DFT results

Formula; Space group; Case; Method; Remark; Result; lab value
C7H5IO2; P2_1; -; r2SCAN+D3(BJ); -; volume 11.7 Å³/atom; volume = 11.98 Å³/atom (153 K, diffraction)
Al3PtTi2; Cmmm; -; vdW-DF-C09; doubtful: it includes the strain energy of another functional's geometry; energy of formation -0.67 eV/atom; -
Au5MgSn; P4/mmm; -; PET-OMat-S (machine-learned potential); -; "shear modulus (Hill average) 15.08 GPa; Young's modulus (Hill average) 42.83 GPa; elastic constant C11 103.7 GPa; elastic constant C12 82.83 GPa; elastic constant C13 80.88 GPa; elastic constant C33 105.8 GPa"; -
La2Mg4NdPd4; Immm; -; SOGGA; -; "density of states within about 0.4 eV of the Fermi level 1.094 states/eV per atom; spin polarisation near the Fermi level 48.84 %; largest spin moment on one atom 3.186 μB"; -
ZrNbC; P-3m1; at 5 GPa; r2SCAN; -; density of states within about 0.4 eV of the Fermi level 0.642 states/eV per atom; -
Bi3SbTe6; R-3m; R-3m order with 17% unlike pairs; r2SCAN+rVV10; -; "hole mass (harmonic mean over directions) 0.210 m_e; energy relative to the R3m order -0.042 meV/atom"; -
Pd4RuSc5; P4/mmm; -; HSE06; -; lowest optical phonon at the zone centre (negative if imaginary) 50.28 cm⁻¹; -
Co2CrGaO6; R3; -; PET-OMat-S (machine-learned potential); -; bulk modulus 198 GPa; -
As6B3Ga2In; P3m1; -; MS-B86bl; -; volume 19.0 Å³/atom; -
Co2La3Zn2; C2/m; -; MVS; -; density of states within about 0.2 eV of the Fermi level 0.758 states/eV per atom; -
Al2CuMo; P4/mmm; +1.2% biaxial strain in the (100) plane; LDA; -; "density of states within about 0.2 eV of the Fermi level 0.658 states/eV per atom; mean Fermi velocity 3.233 10⁵ m/s; energy relative to the unstrained cell 2.215 meV/atom; mean in-plane stress, positive in tension 2.182 GPa"; -
Nb2Ru3Ti2W; I4mm; -; PBEsol; -; "longitudinal speed of sound in a polycrystal 5.847 km/s; transverse speed of sound in a polycrystal 2.922 km/s; elastic Debye temperature 394.6 K"; -
SbSe2; P-3m1; -; r2SCAN+rVV10; doubtful: it includes the strain energy of another functional's geometry; energy of formation -0.19 eV/atom; -
Al5As3InP3; P3m1; at 6 GPa; r2SCAN; -; volume 21.0 Å³/atom; -
O7Sc2Si2; P2_1/c; -; PBEsol; -; calculated smallest direct gap 4.862 eV; -
FeTe6Ti3; R-3; -; HSE06; -; density of states within about 0.2 eV of the Fermi level 0.488 states/eV per atom; -
Hg2STe4Zn3; R3m; -; PBEsol; -; lowest optical phonon at the zone centre (negative if imaginary) 17.05 cm⁻¹; -
AgO2Rb5S; P4/mmm; -; PBEsol; -; volume 31.0 Å³/atom; -
C21H12OTe2; P2/c; -; r2SCAN+D3(BJ); -; hole mass (harmonic mean over directions) 1.079 m_e; -
FeSi5; I4/mcm; -; r2SCAN; -; energy of formation 0.21 eV/atom; -
C2ErFe; Amm2; -; PBEsol+SOC; -; net moment 0.68 μB/atom; -
O6PbSnTi2; Fm-3m; -; TASK; -; hole mass (harmonic mean over directions) 0.454 m_e; -
IrRh5TaW; Amm2; -; PBEsol; -; elastic Debye temperature 447.2 K; -
CoNbRu3Ta3; Amm2; -; vdW-DF-cx; doubtful: it includes the strain energy of another functional's geometry; energy of formation -0.25 eV/atom; -